Relaxed structures from a DFT study of interstitial Cu in Si2CN4 (Aea2)

They can include metastable forms and reference structures, such as a clean host or a free molecule. Learned potentials proposed many of the starting structures, and made any amorphous part.

A periodic cell (C24CuN96Si48, charge -1), relaxed in r2SCAN with forces of up to 0.11 eV/Å left:
169
Lattice="0 -13.9259 0 0 0 -14.5487 10.9346 -6.963 -7.2743" pbc="T T T"
N 10.632 -8.091 -21.566
C 10.819 -6.896 -21.58
N 10.191 -16.961 -21.099
Cu 9.375 -12.9 -20.563
Si 7.679 -18.075 -19.404
Si 10.38 -16.719 -19.409
N 10.893 -12.692 -19.368
Si 8.718 -9.797 -19.425
C 10.874 -13.922 -19.225
N 8.336 -8.164 -19.212
C 8.209 -6.964 -19.178
N 8.084 -5.766 -19.083
N 10.866 -15.108 -19.018
N 6.165 -17.721 -18.639
N 8.875 -17.071 -18.645
N 7.512 -10.744 -18.638
N 10.245 -10.115 -18.647
Si 8.718 -16.728 -16.964
Si 7.667 -11.088 -16.96
Si 4.93 -9.777 -16.971
Si 10.411 -9.759 -16.967
Si 6 -4.139 -16.964
C 10.923 -20.863 -16.736
N 8.331 -15.105 -16.699
C 8.19 -13.908 -16.721
N 8.056 -12.71 -16.686
N 5.301 -8.149 -16.713
N 10.773 -8.133 -16.701
C 5.46 -6.955 -16.73
N 5.619 -5.761 -16.684
N 7.512 -17.706 -16.212
N 10.236 -17.075 -16.224
N 6.153 -10.728 -16.21
N 3.416 -10.123 -16.213
N 8.896 -10.127 -16.215
N 4.79 -3.163 -16.21
Si 7.668 -18.061 -14.533
Si 4.952 -16.732 -14.531
Si 10.399 -16.73 -14.544
Si 5.991 -11.085 -14.532
Si 0.462 -11.032 -14.542
Si 3.251 -9.756 -14.536
Si 8.736 -9.778 -14.535
Si 2.213 -4.095 -14.535
N 5.317 -15.104 -14.283
N 10.784 -15.106 -14.289
C 5.471 -13.909 -14.309
N 0.06 -12.663 -14.262
N 5.625 -12.714 -14.286
N 2.908 -8.116 -14.287
N 8.379 -8.148 -14.269
C 8.213 -6.955 -14.302
C 2.713 -6.927 -14.3
N 8.051 -5.761 -14.279
N 2.508 -5.738 -14.249
N 6.157 -17.707 -13.778
N 8.885 -17.087 -13.798
N 2.001 -10.699 -13.797
N 7.505 -10.726 -13.786
N 4.763 -10.126 -13.783
N 10.257 -10.142 -13.803
N 0.71 -3.677 -13.794
N 3.447 -3.166 -13.769
Si 8.728 -16.744 -12.116
Si 2.182 -11.082 -12.127
Si 7.655 -11.11 -12.108
Si 4.941 -9.787 -12.093
Si 10.412 -9.788 -12.126
Si 0.545 -4.074 -12.135
Si 5.979 -4.109 -12.084
Si 3.3 -2.785 -12.086
N 2.821 -15.107 -11.862
C 2.699 -13.908 -11.893
C 8.21 -13.928 -11.89
N 2.544 -12.712 -11.885
N 8.076 -12.731 -11.9
N 10.798 -8.162 -11.874
C 5.444 -6.946 -11.874
N 5.558 -5.743 -11.856
N 8.368 -15.122 -11.839
N 5.324 -8.149 -11.844
N 7.519 -17.723 -11.38
N 10.25 -17.103 -11.385
N 6.132 -10.798 -11.359
N 0.657 -10.735 -11.387
N 3.399 -10.112 -11.377
N 8.895 -10.14 -11.388
N 2.068 -3.805 -11.374
N 4.821 -3.072 -11.325
Si 7.664 -18.069 -9.695
Si 10.384 -16.736 -9.709
Si 6.008 -11.22 -9.654
Si 0.514 -11.081 -9.705
Si 3.272 -9.772 -9.694
Si 8.745 -9.755 -9.716
Si 2.263 -4.095 -9.678
Si 5.056 -16.557 -9.608
N 10.771 -15.103 -9.473
N 8.483 -8.116 -9.496
C 8.282 -6.932 -9.5
N 0.134 -12.704 -9.436
N 2.935 -8.126 -9.427
C 2.778 -6.93 -9.445
N 2.612 -5.733 -9.411
N 8.104 -5.747 -9.449
N 5.822 -12.783 -9.212
N 5.616 -15.099 -9.131
N 6.137 -17.804 -8.964
N 8.894 -17.114 -8.969
N 2.021 -10.712 -8.956
N 7.5 -10.624 -8.97
N 4.763 -10.191 -8.957
N 10.264 -10.122 -8.96
N 0.714 -3.76 -8.957
N 3.458 -3.081 -8.953
C 6.173 -13.965 -8.778
C 7.414 -14.011 -7.693
Si 7.607 -11.179 -7.355
Si 8.6 -16.627 -7.327
N 7.921 -15.136 -7.319
Si 2.193 -11.095 -7.286
Si 4.926 -9.801 -7.292
Si 10.37 -9.749 -7.287
Si 6.01 -4.17 -7.28
Si 0.556 -4.126 -7.281
Si 3.299 -2.783 -7.271
N 7.922 -12.845 -7.196
C 0.018 -6.949 -7.051
C 2.747 -13.909 -7.018
N 2.548 -12.721 -7.031
N 5.284 -8.172 -7.035
C 5.459 -6.979 -7.031
N 0.189 -5.757 -7.032
N 5.631 -5.789 -6.956
N 2.926 -15.097 -6.924
N 7.525 -17.745 -6.52
N 0.679 -10.742 -6.528
N 6.144 -10.735 -6.518
N 8.885 -10.25 -6.533
N 3.407 -10.135 -6.525
N 2.063 -3.76 -6.528
N 4.79 -3.205 -6.514
Si 4.954 -16.751 -4.852
Si 0.531 -11.104 -4.852
Si 5.998 -11.11 -4.855
Si 3.263 -9.782 -4.85
Si 2.22 -4.133 -4.855
N 5.319 -15.125 -4.573
C 0.017 -13.93 -4.625
C 5.484 -13.932 -4.604
N 0.175 -12.735 -4.593
N 5.645 -12.737 -4.559
N 2.902 -8.152 -4.577
C 2.746 -6.957 -4.621
N 2.59 -5.762 -4.603
N 2.042 -10.741 -4.092
N 4.775 -10.148 -4.095
N 0.702 -3.788 -4.099
N 3.436 -3.174 -4.093
Si 2.19 -11.088 -2.41
Si 0.548 -4.133 -2.416
Si 3.281 -2.802 -2.422
N 2.903 -15.102 -2.162
C 2.734 -13.908 -2.184
C 0.008 -6.949 -2.192
N 2.564 -12.715 -2.143
N 0.193 -5.757 -2.126
N 0.677 -10.718 -1.672
N 2.066 -3.767 -1.668

A periodic cell (C24CuN96Si48, charge -2, atomic moments summing to 0.7 μB), relaxed in r2SCAN:
169
Lattice="0 -13.9259 0 0 0 -14.5487 10.9346 -6.963 -7.2743" pbc="T T T"
N 10.654 -8.124 -21.554
C 10.835 -6.927 -21.576
N 10.171 -16.976 -21.111
Cu 9.348 -13.433 -20.641
Si 7.686 -18.101 -19.413
Si 10.377 -16.632 -19.412
C 10.699 -13.879 -19.404
Si 8.729 -9.843 -19.424
N 8.324 -8.205 -19.216
C 8.195 -7.005 -19.194
N 8.06 -5.807 -19.111
N 10.86 -15.09 -18.974
N 8.867 -17.098 -18.656
N 10.249 -10.147 -18.658
N 7.506 -10.78 -18.639
Si 8.716 -16.748 -16.987
Si 7.669 -11.117 -16.964
Si 4.926 -9.795 -16.975
Si 10.411 -9.778 -16.99
Si 6 -4.156 -16.971
C 10.924 -20.871 -16.758
N 8.302 -15.134 -16.692
C 8.175 -13.937 -16.719
N 8.029 -12.74 -16.669
N 5.303 -8.167 -16.725
N 10.743 -8.138 -16.727
C 5.458 -6.971 -16.735
N 5.613 -5.777 -16.683
N 7.51 -17.727 -16.219
N 10.223 -17.106 -16.229
N 6.151 -10.744 -16.217
N 8.897 -10.151 -16.222
N 3.41 -10.139 -16.218
N 4.787 -3.177 -16.224
Si 10.393 -16.739 -14.562
Si 7.661 -18.07 -14.54
Si 4.946 -16.739 -14.546
Si 5.987 -11.092 -14.537
Si 0.443 -11.043 -14.537
Si 3.243 -9.765 -14.541
Si 8.737 -9.792 -14.545
Si 2.211 -4.105 -14.528
N 5.335 -15.113 -14.309
N 10.778 -15.112 -14.305
C 5.481 -13.918 -14.321
N 0.075 -12.692 -14.271
N 5.63 -12.723 -14.284
N 8.384 -8.158 -14.287
N 2.924 -8.125 -14.299
C 8.215 -6.964 -14.31
C 2.745 -6.933 -14.319
N 8.049 -5.77 -14.275
N 2.586 -5.739 -14.302
N 6.151 -17.705 -13.787
N 8.882 -17.097 -13.805
N 1.989 -10.701 -13.808
N 7.502 -10.735 -13.789
N 10.254 -10.158 -13.804
N 4.756 -10.144 -13.787
N 0.705 -3.74 -13.786
N 3.441 -3.15 -13.78
Si 8.728 -16.75 -12.125
Si 2.166 -11.055 -12.13
Si 7.647 -11.11 -12.107
Si 4.934 -9.784 -12.101
Si 10.406 -9.801 -12.128
Si 0.556 -4.185 -12.104
Si 5.973 -4.104 -12.093
Si 3.299 -2.757 -12.094
N 2.888 -15.058 -11.899
N 8.386 -15.12 -11.858
C 2.742 -13.863 -11.904
C 8.211 -13.928 -11.893
N 2.581 -12.669 -11.872
N 8.058 -12.734 -11.887
N 10.793 -8.171 -11.882
N 5.35 -8.149 -11.868
C 5.454 -6.944 -11.885
N 5.565 -5.74 -11.855
N 0.313 -5.798 -11.765
N 7.513 -17.716 -11.388
N 10.248 -17.113 -11.39
N 6.125 -10.796 -11.363
N 0.636 -10.743 -11.414
N 8.893 -10.152 -11.38
N 3.391 -10.083 -11.384
N 2.074 -3.725 -11.364
N 4.823 -16.989 -11.338
Si 7.66 -18.078 -9.708
Si 10.38 -16.75 -9.71
Si 6.005 -11.225 -9.657
Si 0.511 -11.079 -9.737
Si 8.746 -9.771 -9.702
Si 3.269 -9.748 -9.698
Si 2.267 -4.084 -9.695
Si 5.053 -16.57 -9.622
N 10.78 -15.12 -9.478
N 0.164 -12.715 -9.451
N 8.48 -8.129 -9.483
C 8.282 -6.945 -9.507
N 8.11 -5.757 -9.481
N 2.964 -8.105 -9.402
C 2.798 -6.908 -9.436
N 2.659 -5.709 -9.388
N 5.607 -15.11 -9.155
N 5.803 -12.795 -9.242
N 6.136 -17.815 -8.973
N 8.884 -17.121 -8.981
N 2.014 -10.695 -8.969
N 7.501 -10.644 -8.967
N 4.758 -10.199 -8.957
N 10.266 -10.141 -8.951
N 0.723 -3.744 -8.956
N 3.464 -3.072 -8.955
C 6.161 -13.975 -8.806
C 7.391 -14.02 -7.73
Si 8.598 -16.643 -7.333
N 7.912 -15.145 -7.335
Si 7.626 -11.207 -7.348
Si 2.19 -11.095 -7.304
Si 4.933 -9.82 -7.292
Si 10.38 -9.792 -7.264
Si 6.006 -4.186 -7.29
Si 0.561 -4.13 -7.293
Si 3.302 -2.786 -7.277
N 7.909 -12.872 -7.229
N 2.548 -12.724 -7.059
C 0.018 -6.956 -7.068
C 2.752 -13.911 -7.028
N 5.3 -8.193 -7.023
C 5.461 -6.999 -7.032
N 0.194 -5.764 -7.038
N 5.621 -5.806 -6.969
N 2.933 -15.098 -6.916
N 7.518 -17.762 -6.531
N 6.146 -10.766 -6.522
N 0.679 -10.743 -6.536
N 8.882 -10.268 -6.534
N 3.41 -10.153 -6.527
N 2.065 -3.76 -6.531
N 4.792 -3.214 -6.521
Si 4.96 -16.773 -4.858
Si 0.53 -11.109 -4.862
Si 5.996 -11.131 -4.859
Si 3.264 -9.794 -4.855
Si 2.216 -4.138 -4.861
N 5.34 -15.148 -4.579
C 5.48 -13.951 -4.61
N 5.608 -12.752 -4.563
N 0.182 -12.745 -4.607
N 2.906 -8.161 -4.587
C 2.745 -6.966 -4.63
N 2.585 -5.771 -4.611
C 0.018 -0.014 -4.635
N 6.162 -17.751 -4.099
N 2.038 -10.748 -4.097
N 4.774 -10.164 -4.099
N 0.701 -3.79 -4.099
N 3.437 -3.185 -4.101
Si 2.181 -11.098 -2.413
Si 0.548 -4.141 -2.415
Si 3.278 -2.815 -2.43
N 2.919 -15.108 -2.179
C 2.741 -13.916 -2.195
N 2.565 -12.725 -2.155
C 0.012 -6.964 -2.201
N 0.194 -5.772 -2.153
N 0.667 -10.739 -1.677
N 2.06 -3.764 -1.667

A periodic cell (C24CuN96Si48, charge -4, atomic moments summing to 0.5 μB), relaxed in r2SCAN:
169
Lattice="0 -13.9259 0 0 0 -14.5487 10.9346 -6.963 -7.2743" pbc="T T T"
C 10.824 -6.938 -21.649
N 10.239 -17.105 -21.081
Si 7.776 -18.002 -19.369
Si 10.533 -16.591 -19.413
Si 8.765 -9.807 -19.394
N 8.433 -8.139 -19.158
C 8.3 -6.934 -19.166
N 8.166 -5.731 -19.127
N 6.21 -17.698 -18.675
N 8.935 -16.945 -18.65
N 10.277 -10.221 -18.678
N 7.511 -10.735 -18.647
Cu 9.623 -13.082 -18.05
Si 7.645 -11.213 -16.964
Si 10.409 -9.848 -17.012
Si 6.042 -4.141 -16.995
Si 8.705 -16.597 -16.94
Si 4.895 -9.761 -16.932
N 8.051 -12.864 -16.82
N 10.753 -8.192 -16.775
C 5.448 -6.948 -16.784
N 5.646 -5.764 -16.803
N 5.265 -8.134 -16.738
C 10.907 -6.995 -16.725
N 8.24 -15.111 -16.442
N 7.573 -17.792 -16.273
N 6.149 -10.694 -16.255
N 4.803 -3.213 -16.273
N 10.244 -17.083 -16.22
C 7.628 -13.993 -16.192
N 8.904 -10.217 -16.239
N 3.368 -10.055 -16.181
C 6.356 -13.992 -15.079
N 5.912 -15.184 -14.755
Si 7.688 -18.083 -14.59
Si 10.401 -16.756 -14.554
Si 5.101 -16.61 -14.631
N 5.913 -12.864 -14.574
Si 5.978 -11.216 -14.608
Si 8.729 -9.82 -14.575
Si 0.52 -11.104 -14.532
Si 2.276 -4.259 -14.469
Si 3.136 -9.593 -14.439
N 0.047 -12.711 -14.318
N 8.44 -8.167 -14.348
C 8.254 -6.976 -14.349
N 8.09 -5.783 -14.286
N 10.81 -15.143 -14.222
N 2.601 -8.14 -13.961
N 2.446 -5.776 -13.907
N 3.524 -3.108 -13.867
N 6.185 -17.754 -13.822
N 8.905 -17.138 -13.796
N 2.043 -10.865 -13.81
N 7.489 -10.712 -13.799
N 4.736 -10.214 -13.833
N 10.253 -10.184 -13.802
N 0.742 -3.655 -13.82
C 1.998 -6.995 -13.511
C 0.836 -7.055 -12.528
Si 7.646 -11.129 -12.157
Si 4.899 -9.849 -12.178
Si 0.589 -4.273 -12.21
Si 6.016 -4.213 -12.169
Si 3.327 -2.841 -12.187
Si 8.727 -16.778 -12.133
Si 2.156 -11.161 -12.131
Si 10.401 -9.832 -12.125
N 0.358 -8.211 -12.07
N 0.199 -5.902 -12.001
N 8.356 -15.15 -11.851
C 2.789 -13.958 -11.859
C 8.192 -13.955 -11.91
N 8.049 -12.758 -11.889
N 5.295 -8.225 -11.862
N 10.76 -8.193 -11.866
C 5.476 -7.034 -11.909
C 10.927 -6.998 -11.895
N 5.7 -5.848 -11.864
N 3.058 -15.132 -11.826
N 2.522 -12.785 -11.798
N 7.527 -17.762 -11.38
N 10.246 -17.132 -11.373
N 0.636 -10.848 -11.374
N 6.141 -10.787 -11.382
N 3.41 -10.222 -11.372
N 8.887 -10.192 -11.379
N 2.079 -3.755 -11.406
N 4.818 -3.255 -11.382
Si 2.218 -4.163 -9.759
Si 7.677 -18.108 -9.706
Si 4.955 -16.804 -9.72
Si 10.405 -16.779 -9.694
Si 0.483 -11.131 -9.706
Si 5.985 -11.138 -9.713
Si 3.241 -9.822 -9.722
Si 8.74 -9.838 -9.705
N 5.339 -15.17 -9.455
C 5.485 -13.973 -9.48
C 10.932 -13.957 -9.466
N 8.36 -8.203 -9.47
C 2.739 -6.992 -9.505
C 8.202 -7.008 -9.48
N 2.592 -5.794 -9.474
N 10.74 -15.147 -9.443
N 5.635 -12.776 -9.435
N 2.916 -8.185 -9.438
N 8.041 -5.814 -9.434
N 0.129 -12.763 -9.334
N 8.887 -17.143 -8.959
N 2.022 -10.775 -8.95
N 10.254 -10.178 -8.959
N 0.726 -3.791 -8.957
N 3.446 -3.224 -8.959
N 6.172 -17.753 -8.939
N 7.499 -10.774 -8.949
N 4.76 -10.187 -8.949
Si 8.756 -16.759 -7.277
Si 2.186 -11.125 -7.282
Si 7.663 -11.115 -7.262
Si 4.915 -9.805 -7.281
Si 10.417 -9.784 -7.28
Si 0.549 -4.162 -7.294
Si 6.032 -4.156 -7.253
Si 3.287 -2.849 -7.293
N 2.909 -15.139 -7.062
N 8.321 -15.133 -7.084
C 2.741 -13.945 -7.062
C 8.175 -13.939 -7.063
N 10.626 -8.122 -7.114
N 2.576 -12.752 -7.003
N 7.993 -12.747 -7.009
N 5.271 -8.166 -7.048
C 0.027 -6.987 -7.031
C 5.463 -6.976 -7.042
N 0.2 -5.793 -7.027
N 5.651 -5.787 -6.979
N 7.54 -17.717 -6.517
N 0.685 -10.772 -6.514
N 6.147 -10.733 -6.514
N 3.408 -10.168 -6.522
N 8.887 -10.155 -6.536
N 2.059 -3.79 -6.527
N 4.797 -3.193 -6.525
Si 4.962 -16.752 -4.842
Si 0.535 -11.131 -4.838
Si 5.996 -11.082 -4.824
Si 3.251 -9.808 -4.84
Si 2.218 -4.147 -4.847
N 5.291 -15.107 -4.62
C 5.458 -13.913 -4.627
N 0.158 -12.767 -4.596
N 5.601 -12.716 -4.601
N 2.854 -8.177 -4.619
C 2.721 -6.98 -4.639
N 2.583 -5.783 -4.618
N 2.043 -10.774 -4.079
N 4.756 -10.132 -4.083
N 0.705 -3.801 -4.088
N 3.441 -3.195 -4.104
Si 2.224 -11.097 -2.372
Si 0.576 -4.176 -2.394
Si 3.282 -2.867 -2.398
N 2.875 -15.145 -2.181
C 2.756 -13.942 -2.187
N 2.62 -12.74 -2.164
N 0.158 -5.801 -2.19
N 0.676 -10.783 -1.677
N 2.09 -3.864 -1.659

A periodic cell (C24CuN96Si48, charge -4, atomic moments summing to 0.5 μB), relaxed in r2SCAN:
169
Lattice="0 -13.9259 0 0 0 -14.5487 10.9346 -6.963 -7.2743" pbc="T T T"
N 10.672 -8.135 -21.555
C 10.843 -6.935 -21.578
N 10.165 -16.964 -21.11
Cu 9.325 -13.428 -20.666
Si 7.706 -18.114 -19.417
Si 10.387 -16.543 -19.41
C 10.67 -13.816 -19.436
Si 8.741 -9.866 -19.433
N 8.34 -8.219 -19.21
C 8.2 -7.02 -19.17
N 8.05 -5.824 -19.061
N 10.886 -15.048 -18.932
N 8.873 -17.106 -18.658
N 10.251 -10.17 -18.66
N 6.17 -17.752 -18.649
N 7.498 -10.769 -18.633
Si 8.724 -16.736 -17.004
Si 7.671 -11.116 -16.967
Si 4.928 -9.794 -16.978
Si 10.412 -9.782 -17.006
Si 6.014 -4.147 -16.975
C 10.922 -20.866 -16.77
N 8.296 -15.129 -16.677
C 8.176 -13.931 -16.715
N 5.299 -8.16 -16.73
N 10.731 -8.133 -16.748
C 5.461 -6.965 -16.736
N 5.621 -5.771 -16.679
N 8.02 -12.735 -16.648
N 7.516 -17.715 -16.215
N 10.219 -17.107 -16.221
N 6.154 -10.733 -16.21
N 3.411 -10.135 -16.22
N 8.896 -10.148 -16.219
N 4.796 -3.174 -16.222
Si 10.395 -16.726 -14.564
Si 7.668 -18.055 -14.539
Si 4.947 -16.737 -14.541
Si 5.988 -11.081 -14.532
Si 0.422 -11.031 -14.523
Si 3.237 -9.758 -14.54
Si 8.743 -9.788 -14.547
Si 2.211 -4.102 -14.521
N 5.347 -15.107 -14.322
N 10.777 -15.097 -14.305
C 5.489 -13.911 -14.324
N 0.08 -12.697 -14.281
N 5.636 -12.716 -14.283
N 2.931 -8.117 -14.314
N 8.392 -8.148 -14.288
C 8.221 -6.954 -14.312
C 2.765 -6.923 -14.33
N 8.054 -5.76 -14.279
N 2.651 -5.724 -14.331
N 6.156 -17.703 -13.787
N 8.886 -17.085 -13.799
N 1.987 -10.694 -13.814
N 7.503 -10.717 -13.784
N 4.754 -10.136 -13.787
N 10.257 -10.149 -13.799
N 0.712 -3.759 -13.78
N 3.443 -3.135 -13.781
Si 8.728 -16.738 -12.117
Si 7.642 -11.094 -12.097
Si 2.15 -11.034 -12.129
Si 4.929 -9.778 -12.096
Si 10.408 -9.793 -12.123
Si 0.568 -4.268 -12.085
Si 5.973 -4.092 -12.086
Si 3.298 -2.746 -12.088
N 8.385 -15.106 -11.869
N 2.917 -15.034 -11.927
C 8.209 -13.914 -11.894
C 2.758 -13.841 -11.92
N 8.067 -12.719 -11.898
N 2.584 -12.649 -11.888
N 10.796 -8.158 -11.891
N 5.346 -8.14 -11.884
C 5.457 -6.936 -11.896
N 5.584 -5.736 -11.867
N 0.485 -5.857 -11.655
N 7.517 -17.709 -11.388
N 10.25 -17.099 -11.388
N 6.123 -10.779 -11.365
N 0.622 -10.739 -11.419
N 3.385 -10.066 -11.389
N 8.896 -10.139 -11.377
N 2.075 -3.688 -11.357
N 4.821 -16.991 -11.345
Si 7.661 -18.054 -9.698
Si 10.376 -16.744 -9.697
Si 0.507 -11.067 -9.749
Si 8.744 -9.765 -9.689
Si 3.263 -9.722 -9.704
Si 2.266 -4.082 -9.703
Si 5.056 -16.535 -9.619
Si 5.991 -11.228 -9.641
N 10.804 -15.117 -9.495
N 0.168 -12.711 -9.45
N 8.511 -8.111 -9.5
C 8.297 -6.928 -9.522
N 8.115 -5.742 -9.502
N 2.946 -8.086 -9.408
C 2.791 -6.888 -9.425
N 2.685 -5.688 -9.335
N 5.555 -15.073 -9.208
N 5.742 -12.749 -9.176
N 6.131 -17.815 -8.976
N 8.887 -17.109 -8.979
N 2.012 -10.684 -8.972
N 7.492 -10.616 -8.966
N 4.758 -10.142 -8.971
N 0.725 -3.725 -8.951
N 3.459 -3.073 -8.958
N 10.27 -10.141 -8.949
C 6.17 -13.96 -8.762
C 7.285 -14.042 -7.78
Si 7.633 -11.263 -7.363
Si 8.569 -16.595 -7.316
N 7.727 -15.217 -7.297
N 7.915 -12.903 -7.272
Si 2.19 -11.09 -7.312
Si 4.944 -9.812 -7.301
Si 6.022 -4.174 -7.291
Si 0.57 -4.114 -7.297
Si 3.319 -2.779 -7.29
Si 10.385 -9.815 -7.249
N 2.527 -12.721 -7.053
C 0.022 -6.941 -7.069
C 2.751 -13.907 -7.03
N 5.282 -8.181 -6.996
C 5.438 -6.985 -7.025
N 5.586 -5.791 -6.973
N 0.2 -5.749 -7.029
N 2.935 -15.092 -6.915
N 7.544 -17.825 -6.538
N 6.151 -10.752 -6.526
N 0.681 -10.726 -6.533
N 8.877 -10.271 -6.545
N 3.41 -10.15 -6.535
N 2.07 -3.746 -6.529
N 4.799 -3.21 -6.516
Si 4.975 -16.768 -4.86
Si 0.53 -11.091 -4.859
Si 6.005 -11.131 -4.875
Si 3.272 -9.794 -4.863
Si 2.223 -4.127 -4.864
N 5.325 -15.142 -4.553
C 0.017 -13.926 -4.641
C 5.477 -13.947 -4.606
N 0.178 -12.731 -4.613
N 5.594 -12.747 -4.559
N 2.907 -8.157 -4.593
C 2.745 -6.962 -4.637
N 2.582 -5.767 -4.62
N 2.041 -10.739 -4.097
N 4.776 -10.161 -4.1
N 0.709 -3.775 -4.098
N 3.448 -3.189 -4.096
Si 2.176 -11.09 -2.411
Si 0.552 -4.135 -2.411
Si 3.286 -2.816 -2.427
N 2.927 -15.104 -2.181
C 2.746 -13.912 -2.201
N 2.568 -12.721 -2.167
C 0.029 -6.961 -2.213
N 0.225 -5.771 -2.186
N 0.667 -10.74 -1.672
N 2.065 -3.755 -1.666

A periodic cell (C12CuN48Si24, charge -3, atomic moments summing to 1.2 μB), relaxed in r2SCAN with forces of up to 0.27 eV/Å left:
85
Lattice="10.9346 0 0 5.4673 -6.963 -7.2743 5.4673 6.963 -7.2743" pbc="T T T"
C 10.958 -0.029 -14.308
C 16.334 0.045 -14.327
N 19.033 1.187 -11.956
N 13.767 -1.181 -11.943
N 19.355 -1.203 -11.87
C 13.676 0.021 -11.908
C 19.176 -0.01 -11.926
N 13.559 1.222 -11.835
N 15.753 -3.073 -11.334
Si 7.655 -4.149 -9.704
Si 13.189 -4.083 -9.665
Si 10.388 -2.836 -9.707
Si 16.954 2.666 -9.662
Si 11.476 2.824 -9.695
Si 8.744 4.175 -9.718
Si 14.229 4.16 -9.699
Si 16.019 -2.628 -9.616
N 10.794 -1.197 -9.529
C 10.953 -0.004 -9.502
N 11.135 1.187 -9.437
N 16.774 1.113 -9.222
N 16.67 -1.24 -9.115
N 17.062 -3.927 -8.96
N 8.884 -3.179 -8.973
N 7.481 3.364 -8.964
N 15.701 3.712 -8.954
N 11.636 -3.757 -8.941
N 14.389 -3.071 -8.949
N 12.976 3.217 -8.948
N 10.252 3.771 -8.949
C 17.235 -0.067 -8.754
C 7.439 -0.04 -7.779
Si 7.652 2.768 -7.351
Si 6.02 -4.18 -7.277
Si 11.408 -4.065 -7.255
Si 14.217 -2.791 -7.269
Si 8.64 -2.656 -7.316
N 7.963 1.147 -7.282
Si 13.119 2.838 -7.272
Si 10.383 4.14 -7.265
Si 15.877 4.102 -7.298
N 8.109 -1.103 -7.211
N 16.225 5.749 -7.097
N 11.032 -5.719 -7.012
C 13.687 0.017 -7.008
N 13.469 1.201 -7.045
N 10.699 5.81 -7.047
N 5.691 -5.809 -6.9
N 13.903 -1.165 -6.909
N 7.526 -3.787 -6.533
N 12.955 -3.743 -6.526
N 15.705 -3.243 -6.516
N 10.201 -3.058 -6.535
N 6.169 3.207 -6.509
N 11.627 3.222 -6.51
N 8.888 3.73 -6.511
N 14.359 3.775 -6.523
Cu 9.292 0.35 -6.143
Si 7.703 -4.115 -4.864
Si 4.943 -2.849 -4.86
C 10.641 -0.04 -4.896
Si 6.04 2.813 -4.855
Si 13.101 -4.148 -4.848
Si 10.445 -2.723 -4.817
Si 11.405 2.768 -4.817
Si 14.196 4.113 -4.843
Si 8.771 4.151 -4.837
N 5.336 -1.216 -4.631
C 5.521 -0.024 -4.648
N 5.702 1.168 -4.59
N 11.033 1.174 -4.563
N 11.011 -1.193 -4.389
N 11.58 -3.878 -4.11
N 6.168 -3.798 -4.099
N 3.423 -3.194 -4.113
N 8.882 -3.121 -4.103
N 7.537 3.199 -4.074
N 12.969 3.161 -4.111
N 4.786 3.74 -4.105
N 3.139 -1.128 -2.239
C 2.866 0.041 -2.236
C 8.249 0.04 -2.152
N 2.667 1.222 -2.158
N 8.391 -1.16 -2.122
N 8.088 1.239 -2.102

A periodic cell (C12CuN48Si24, atomic moments summing to 0.6 μB), relaxed in r2SCAN:
85
Lattice="10.9346 0 0 5.4673 -6.963 -7.2743 5.4673 6.963 -7.2743" pbc="T T T"
C 10.902 0.005 -14.316
C 16.466 -0.032 -14.242
C 13.611 -0.11 -12.303
N 13.438 1.071 -11.861
N 19.3 -1.132 -11.824
C 19.2 0.072 -11.84
N 19.109 1.276 -11.798
N 13.8 -1.255 -11.73
Si 13.141 -4.191 -9.661
Si 7.659 -4.14 -9.691
Si 15.859 -2.856 -9.685
Si 11.457 2.782 -9.659
Si 16.932 2.776 -9.667
Si 14.189 4.087 -9.687
Si 10.41 -2.836 -9.649
Si 8.722 4.163 -9.601
C 16.419 -0.045 -9.451
N 16.276 -1.241 -9.433
C 10.91 -0.021 -9.369
N 16.585 1.149 -9.403
N 10.752 -1.216 -9.33
N 11.045 1.177 -9.327
N 11.624 -3.823 -8.909
N 17.082 -3.822 -8.924
N 8.893 -3.24 -8.91
N 14.358 -3.215 -8.908
N 7.511 3.145 -8.909
N 12.97 3.151 -8.909
N 15.706 3.74 -8.922
N 10.254 3.791 -8.909
Si 15.872 4.137 -7.256
Si 11.502 -4.165 -7.226
Si 5.967 -4.145 -7.239
Si 8.718 -2.884 -7.232
Si 14.208 -2.795 -7.246
Si 7.65 2.761 -7.232
Si 13.153 2.83 -7.233
Si 10.404 4.109 -7.227
N 5.485 -5.755 -6.999
N 11.281 -5.827 -6.951
N 8.374 -1.247 -6.978
N 13.841 -1.163 -7.033
C 8.185 -0.058 -6.997
C 13.709 0.033 -7.011
N 7.996 1.135 -6.957
N 5.392 5.758 -7.041
N 13.585 1.23 -6.924
N 10.676 5.762 -6.928
Cu 8.204 6.21 -6.91
N 7.489 -3.84 -6.503
N 12.99 -3.732 -6.465
N 10.233 -3.264 -6.489
N 15.715 -3.146 -6.473
N 6.14 3.16 -6.488
N 11.627 3.16 -6.49
N 8.875 3.742 -6.497
N 14.348 3.845 -6.494
Si 7.649 -4.281 -4.827
Si 13.162 -4.083 -4.789
Si 10.372 -2.877 -4.816
Si 4.958 -2.803 -4.787
Si 5.974 2.813 -4.807
Si 11.473 2.783 -4.819
Si 8.705 4.115 -4.795
Si 14.2 4.198 -4.813
N 10.709 -1.232 -4.578
C 5.467 0.004 -4.559
C 10.942 -0.049 -4.607
N 11.182 1.134 -4.58
N 5.421 -1.201 -4.506
N 5.508 1.208 -4.544
N 6.13 -3.843 -4.064
N 11.625 -3.8 -4.061
N 8.867 -3.274 -4.076
N 7.504 3.095 -4.066
N 12.975 3.221 -4.076
N 10.228 3.702 -4.071
N 4.78 3.819 -4.063
N 3.401 -3.043 -4.029
N 2.557 1.147 -2.325
N 8.368 -1.24 -2.165
C 8.21 -0.045 -2.166
C 2.711 -0.007 -2.052
N 8.053 1.15 -2.105
N 2.858 -1.193 -1.727
